Computed values

crystal, symmetry, functional, average volume per atom [Å³/atom], experiment
Th₂NAsO, P1, MACE-MPA-0+D3(BJ) (machine-learned potential), 19.4, -
C₅H₆O₂, P2₁/c, PET-OMAD-S+D3(BJ) (machine-learned potential), 8.5, "volume = 9.14 Å³/atom (163 K, diffraction)"